Simulation summary

r2SCAN+D4 gives CuHg2BS4 [I-42m, tetragonal] a net spin moment of 0.0 Bohr magnetons per atom.

r2SCAN predicts that Bi12ZnO20 [I23, cubic] has a density of 9.35 g/cm³, a decomposition energy ΔE_d (compound minus competing phases) of 58 meV atom⁻¹, a cohesive energy per atom of 3.81 eV per atom and a DOS at E_F of 0.52 per eV per atom.

r2SCAN predicts that Y2AlS [Cmcm, orthorhombic] has a clean-limit London penetration depth (r2SCAN, with any spin-orbit correction) of 76 nm, a r2SCAN superconducting coherence length in the clean limit, including any spin-orbit correction of 737 nm, an electron–phonon coupling constant times mean square phonon energy (r2SCAN, including any spin–orbit correction) of 170 meV² and an α²F-weighted log-average phonon energy from r2SCAN, including any correction for SOC of 12.2 meV.

r2SCAN gives hafnium ditelluride [P-3m1, trigonal] a square root of the Fermi-surface average of v_F² of 4.41 10⁵ m/s, a plasma frequency ω_p along a of 2.10 eV, a plasma frequency along the b axis of 2.10 eV and a c-axis plasma frequency of 0.91 eV.

r2SCAN gives KAuSn [Pnma, orthorhombic] a density of 7.34 g/cm³, a decomposition energy ΔE_d (compound minus competing phases) of 29 meV atom⁻¹, a cohesive energy per atom of 2.84 eV per atom and a DOS at E_F of 0.27 per eV per atom.

r2SCAN gives CaMgSn [Pnma, orthorhombic] a spectral width of the hyperbolic region of 0.00 eV, a chroma √(a*² + b*²) of 5, a L* colour parameter of 81, a redness (a*) of -5, a CIE b* of 0.0 and a total solar absorptance of a smooth, flat surface of 48 %.

r2SCAN+rVV10 predicts that Ca3Bi2 [P-3m1] has a calculated band gap of 1.0 eV.

r2SCAN predicts that NdGeH [Cmcm] has a volume per atom of 17 Å3/atom.

phonons alone in r2SCAN, at 300 K predicts that YMgPd [P-62m, hexagonal] has an electronic mean free path ℓ at T = 300 K from r²SCAN, with any spin–orbit coupling correction included of 4.1 nm and a resistivity due to phonon scattering at 300 K, calculated with the r2SCAN functional and any correction for spin-orbit interaction of 57.38 μΩ cm.

PBEsol with the coupling to phonons predicts that Sc3Se2S2 [C2/m, monoclinic] has an electronic heat capacity coefficient γ_el of 6.92 mJ/(mol K²).

r2SCAN+U gives CrOF3 [P41] a net spin moment of 0.2 Bohr magnetons per atom.

r2SCAN gives Al4CON2 [I-42m, tetragonal] a formation energy from the elements of -1.5 eV per atom.

r2SCAN gives the (11-20) surface of Co2Al3 [P-3m1] a surface energy γ of 1.9 J/m².

r2SCAN+rVV10 gives Mg4TeSe2S [R-3m, rhombohedral] a volume per atom of 21 Å3/atom.

HSE06+D3 predicts that tin(II) sulfide [Pnma, orthorhombic] has a volume per atom of 23 Å3/atom. Experiment gives SnS (Pnma) a volume of 24.19 Å³/atom (diffraction).

r2SCAN gives SmCoGe [Pnma] (remark: 4f moments left out) a site magnetic moment (max.) of 1.45 μ_B, a magnetisation μ_0M of 0.00 T, a magnitude of the spin polarization at the Fermi level of 0.00 % and an energetic preference for ferromagnetism over the lowest-lying alternative ordering of -67 meV per magnetic atom.